Calculated properties

With r2SCAN meta-GGA, we obtain for V2PbSr2O8 (R3m) a computed minimum direct band gap of 3.99 eV and a computed fundamental gap including spin–orbit effects of 3.61 eV. In experiments on BaO (Fm-3m), the smallest direct gap is 3.98 eV (NaCl type, single crystal, 2 K, direct gap at X point) and the band gap is 3.95 eV. Calculations on rock salt barium oxide with HSE06 hybrid DFT yield a computed minimum direct band gap of 3.32 eV and a computed fundamental gap including spin–orbit effects of 3.28 eV. Calculations on AgCrS2 (R3m) with HSE06 hybrid DFT yield a computed minimum direct band gap of 2.57 eV. With HSE06 hybrid DFT, we obtain for PuLa2Tl3S6 (C2/m) a computed minimum direct band gap of 2.65 eV.